First-principles data

DFT-r2SCAN gives Y2AgAl (Fm-3m) an E_form of -0.39 eV/atom. r2SCAN+U gives NiCaP4O12 (#15) a shear modulus of 33.3 GPa, an elastic modulus of 83.3 GPa, a Poisson's ratio of 0.25, a mass density of 3.02 g/cm3, a bulk modulus of 53.6 GPa and a universal anisotropy of 1.1. r2SCAN+rVV10 gives AgTlTe2 (#129) a volume of 29.4 Å³ per atom. Measurements on AgTlTe2 (I-4m2) find a volume of 29.23 Å³/atom (diffraction). DFT-r2SCAN gives Ga3RuLa3Ge2 (#189) an average Bader charge of La of 1.39 e, an average Bader charge of Ru of -1.05 e, an average Bader charge of Ga of -0.15 e and an average Bader charge of Ge of -1.35 e. DFT-r2SCAN predicts that Rh2NiMo (#59) has a volume of 13.3 Å³ per atom. DFT-r2SCAN predicts that Sc2ZrAs2 (P4/mbm) has a volume of 19.7 Å³ per atom. r2SCAN+rVV10 shifted to the HSE06 gap gives C14H20BClFeOSn (#2) a direct absorption edge (α = 1 μm⁻¹) of 4.51 eV, a calculated offset of the absorption onset above the band gap of 0.01 eV, a direct absorption edge (α = 10 μm⁻¹) of 5.48 eV, a direct absorption coefficient at 589 nm of 0.00 per μm and an ideal solar conversion efficiency of a 0.5 micron thick PV cell without phonon-assisted absorption of 0.0 %. DFT-r2SCAN predicts that Co6Ge2B (#38) has a largest on-site spin moment (sphere-integrated) of 1.49 Bohr magnetons. r2SCAN+rVV10 shifted to the HSE06 gap predicts that PaMn2Tl3Te6 (#12) has an index of refraction at 589 nm approximately perpendicular to the bc-plane of 3.20, a n_b(589 nm) of 3.31 and a refractive index at 589 nm at 8° to the c axis of 3.83. r2SCAN+U predicts that BaGdNiFeO5 (P4mm) has an energy separation to the next valence band of the same spin of 1.06 eV. DFT-r2SCAN gives Zn2ScGe2 (#63) a width of the hyperbolic region of 0.00 eV and an average interband ε₂ between 800 and 2500 nm of 47. r2SCAN+U predicts that BaFeC2O6 (#2) has a C11 of 169 GPa, a C12 of 80.7 GPa, a C13 of 55.1 GPa, a C22 of 155 GPa, a C23 of 45.9 GPa and a C33 of 69.3 GPa. r2SCAN+rVV10 predicts that TiMnSe3 (#11) has a Pugh's ductility index (B/G) of 1.79, a longitudinal speed of sound of 3.58 km/s, a S-wave velocity V_S of 2.03 km/s, an average acoustic velocity of 2.26 km/s, a Debye temp. of 241 K and a κ_L,min of 0.55 W m-1 K-1. DFT-r2SCAN gives AuPdCo (#129) an ε_2^inter(0.5 eV) of 62, an ε_2^inter(0.75 eV) of 56, an ε_2^inter(1 eV) of 40, an ε_2^inter(1.25 eV) of 33, an ε_2^inter(1.5 eV) of 27 and an ε_2^inter(2 eV) of 17. DFT-r2SCAN predicts that Li4Mg2HgGa (P-4m2) has a D(E_F) with spin-orbit interaction of 0.29 per eV per atom. DFT-r2SCAN gives Mn2IrGa (P4/mmm) a largest on-site spin moment (sphere-integrated) of 3.67 Bohr magnetons and an energy of the lowest competing magnetic order relative to the lowest altermagnetic order of -71 meV per magnetic atom. DFT-r2SCAN predicts that SnMn5 (#65) has a calculated E_gap of 0.00 eV. DFT-r2SCAN gives Ag2GeTeO6 (P-31c) a volume of 12.8 Å³ per atom. DFT-r2SCAN predicts that Ir9CoFe2 (#123) has a distance between the nearest cobalt and iridium atoms of 2.67 Å, a nearest-neighbour Ir–Ir distance of 2.67 Å and a distance between the nearest iron and iridium atoms of 2.68 Å. r2SCAN+rVV10 predicts that PtSbSe4 (#12) has a C46 of -0.3 GPa. DFT-r2SCAN predicts that Ta3YO9 (#1) has an effective mass of electrons along the crystallographic b axis of 0.51 m_0, an electron effective mass m* along a direction tilted 12° from the reciprocal axis a* of 0.55 m_0 and an electron effective mass perpendicular to the ab plane of 12 m_0. r2SCAN+rVV10 predicts that vanadyl trifluoride (VOF3) (#29) has an average electron effective mass of 12.00 m_0. DFT-r2SCAN predicts that ZnFe4Ti3 (#123) has a number of 3d electrons per titanium atom in filled states of 3.0, a mean energy of the filled titanium 3d states measured from the Fermi level of -1.91 eV, a number of 3d electrons per iron atom in filled states of 6.8, a mean energy of the filled iron 3d states measured from the Fermi level of -2.37 eV, a number of 3d electrons per zinc atom in filled states of 9.9 and a mean energy of the filled zinc 3d states measured from the Fermi level of -7.50 eV. r2SCAN+rVV10 predicts that NbRb2Br6 (#139) has a number of 4p electrons per rubidium atom in filled states of 6.0, a mean energy of the filled rubidium 4p states measured from the valence band edge of -10.90 eV, a number of 4d electrons per niobium atom in filled states of 3.7, a number of 4p electrons per bromine atom in filled states of 5.4 and a mean energy of the filled bromine 4p states measured from the valence band edge of -3.08 eV.